Computed values

With PBE+D3(BJ), we obtain for Ga₂SeS in P6₃mc, hexagonal (-0.5% biaxial strain in the (0001) plane) an average volume per atom of 22.8 A^3/atom.
With CHGNet 0.3.0 (machine-learned potential), we obtain for alpha-Ge an average volume per atom of 23.9 A^3/atom. In the lab, it shows a volume of 22.63 Å³/atom (diffraction).
With GFN1-xTB (tight binding), we obtain for GeSi5 in I-4m2 an average volume per atom of 22.3 A^3/atom.
Calculations on LiNbO3-type LiTaO₃ (-0.8% uniaxial strain along [0001]) with r²SCAN+SOC yield an average volume per atom of 10.5 A^3/atom. In the lab, unstrained LiTaO3 (R3c) shows a volume of 10.57 Å³/atom (293 K, diffraction).
With PET-MAD-S 1.6 (machine-learned potential), we obtain for W3Mo2N5 in P-6m2 (-0.8% uniaxial strain along [11-20]) an average volume per atom of 10.1 A^3/atom.
Calculations on Ga5Al3P4As4 in R3m (-1% biaxial strain in the (10-10) plane) with GGA-PBEsol yield an average volume per atom of 21.2 A^3/atom.
With MACE-MPA-0 (machine-learned potential), we obtain for MgZn₄S₅ in R3m, rhombohedral (+1.5% biaxial strain in the (0001) plane) an average volume per atom of 21.3 A^3/atom.
With GGA-PBE, we obtain for Ruddlesden-Popper Ba₂PbO₄ in I4/mmm, tetragonal an average volume per atom of 18.5 A^3/atom. In experiments on it, the volume is 17.44 Å³/atom (diffraction).